Calculated properties

HSE06 gives the P_Se defect in Cd2HgS2Se (Imm2) (substitution level 1/5) a theoretical widest gap near the Fermi level of 0.721 eV, a theoretical gap between filled and empty levels of 0.285 eV, a net spin moment of the cell of 0.999 μB and a largest spin moment on one atom of 0.187 μB. r2SCAN predicts that the P_O defect (next to 4 Gd) in pyrochlore Gd2Zr2O7 (substitution level 1/28) has a theoretical widest gap near the Fermi level of 2.252 eV and a theoretical gap between filled and empty levels of 1.000 eV. HSE06 gives the V_S (q = 0) defect (next to 3 Mg and 1 Zn) in Mg2CdZn3S6 (Cm) (supercell size: 48 atoms) a theoretical widest gap near the Fermi level of 2.804 eV and a theoretical gap between filled and empty levels of 2.804 eV. HSE06 gives In substituting for Zn in ZnTiSiO5 (Cc) (1 in 4) a theoretical widest gap near the Fermi level of 3.023 eV, a theoretical gap between filled and empty levels of 1.683 eV, a net spin moment of the cell of 1 μB and a largest spin moment on one atom of 0.744 μB. r2SCAN predicts that ScAg2ZnF7 (Imm2) has a theoretical widest gap near the Fermi level of 2.385 eV and a theoretical gap between filled and empty levels of 2.385 eV. HISS predicts that ordered GaP0.375As0.625 (R3m) has a theoretical widest gap near the Fermi level of 2.096 eV and a theoretical gap between filled and empty levels of 2.096 eV. PBEsol predicts that the Y_Nb defect in Nb2O5 (C2/m) (substitution level 1/8) has a theoretical widest gap near the Fermi level of 2.850 eV and a theoretical gap between filled and empty levels of 2.850 eV. Experimentally, Nb2O5 (phase not stated) has a band gap of 3.4 eV (n-type). HISS predicts that Sr substituting for Ba (site 2 of 2) in Ba2BiNbO6 (C2/c) (1 in 8) has a theoretical widest gap near the Fermi level of 4.296 eV and a theoretical gap between filled and empty levels of 4.296 eV. In the lab, Ba2BiNbO6 (double perovskite, R-3) shows a band gap of 2.8 eV (film, 300 K, UV-vis-NIR absorption). DD-RSH-CAM predicts that Ge substituting for Ti in tetragonal SrTiO3 (I4/mcm) (1 in 8) has a theoretical widest gap near the Fermi level of 4.516 eV and a theoretical gap between filled and empty levels of 4.516 eV. In the lab, undoped SrTiO3 (I4/mcm) shows a band gap of 3.2 eV (single crystal, 4.2 K, spectroscopic ellipsometry). r²SCAN+rVV10 gives Cu2HgSiSe4 (Pmn21) a theoretical widest gap near the Fermi level of 0.278 eV and a theoretical gap between filled and empty levels of 0.278 eV. PBE0 gives Ti substituting for Mg in MgAl2O4 (Cmcm) (1 in 6) a theoretical widest gap near the Fermi level of 4.270 eV, a theoretical gap between filled and empty levels of 3.069 eV, a net spin moment of the cell of 2 μB and a largest spin moment on one atom of 1.466 μB. HSE06 gives Bi substituting for Te (site 4 of 4) in Cd5HgS2Te4 (P3m1) (1 in 12) a theoretical widest gap near the Fermi level of 0.347 eV and a theoretical gap between filled and empty levels of 0.000 eV. HISS predicts that 3C-SiC (F-43m) has a theoretical widest gap near the Fermi level of 2.743 eV and a theoretical gap between filled and empty levels of 2.743 eV. Experiment gives it a band gap of 2.3 eV (β (cubic, 3C)). PBEsol predicts that the Ge_Si defect in MgAg2SiSe4 (I-42m) (substitution level 1/4) has a theoretical widest gap near the Fermi level of 0.503 eV and a theoretical gap between filled and empty levels of 0.503 eV. r²SCAN+rVV10 gives the V_O (q = 0) defect (5-fold site) in Sr2ScSbO6 (C2/m) (supercell size: 30 atoms) a theoretical widest gap near the Fermi level of 3.252 eV and a theoretical gap between filled and empty levels of 3.252 eV. LDA predicts that the Sb_S defect (site 1 of 3) in In5Ga3Se5S3 (P3m1) (substitution level 1/9) (remark: doubtful) has a theoretical widest gap near the Fermi level of 0.211 eV.